According to PBEsol, B1 CrN (remark: not the ground state) has a cell volume per atom of 8 Å³/atom. In the lab, it shows a volume of 8.92 Å³/atom (diffraction).

According to MACE-MPA-0 (machine-learned potential), hexagonal Ru3Co (P-6m2) has a cell volume per atom of 13 Å³/atom.

At the PET-OMat-S (machine-learned potential) level, orthorhombic Fe2Ru3Ni3 (Pmmm) (+1.2% uniaxial strain along [010]) shows a cell volume per atom of 12 Å³/atom.

At the LDA level, rocksalt GaN (Fm-3m) (-4.5% biaxial strain in the (001) plane) shows a cell volume per atom of 9 Å³/atom. As measured, unstrained GaN (P63mc) has a volume of 11.52 Å³/atom (diffraction).

At the GFN1-xTB (tight binding) level, rutile TiO2 (P4_2/mnm) (-0.5% biaxial strain in the (001) plane) shows a cell volume per atom of 9 Å³/atom. As measured, unstrained TiO2 (P42/mnm) has a volume of 10.41 Å³/atom (diffraction).

At the PBE level, HfZrSiGe (Pmm2) shows a cell volume per atom of 19 Å³/atom.

At the SevenNet-0 (machine-learned potential) level, HfSnO4 (P-3m1) (at 2 GPa) shows a cell volume per atom of 29 Å³/atom.

At the PET-OMAD-S (machine-learned potential) level, rhombohedral CdHgSTe (R3m) (+3% biaxial strain in the (0001) plane) shows a cell volume per atom of 31 Å³/atom.

At the PET-OMat-S (machine-learned potential) level, hexagonal Ti6GaPb (P-6m2) (+3% uniaxial strain along [11-20]) shows a cell volume per atom of 18 Å³/atom.

At the PBEsol level, orthorhombic RuNiAl2 (Cmmm) shows a cell volume per atom of 13 Å³/atom.

According to PBE, trigonal ZnTiBi2 (P3m1) has a cell volume per atom of 31 Å³/atom.

At the PBEsol level, cubic BaSrTi2O6 (Fm-3m) (+1.5% biaxial strain in the (001) plane) shows a cell volume per atom of 12 Å³/atom.

According to EAM (force field), orthorhombic Co2PdNi (Pmmm) has a cell volume per atom of 12 Å³/atom.

At the PBE+D3(BJ) level, monoclinic CdHgCl2Br2 (P2_1/m) (-0.8% uniaxial strain along [010]) shows a cell volume per atom of 28 Å³/atom.

At the PET-OMAD-S (machine-learned potential) level, fluorite-type PtGa2 (Fm-3m) shows a cell volume per atom of 17 Å³/atom. Measurements on it find a volume of 17.21 Å³/atom (diffraction).

According to MACE-MPA-0 (machine-learned potential), C14 Laves phase TiFe2 (P6_3/mmc) has a cell volume per atom of 13 Å³/atom. When TiFe2 (P63/mmc) is measured, the volume is 12.89 Å³/atom (diffraction).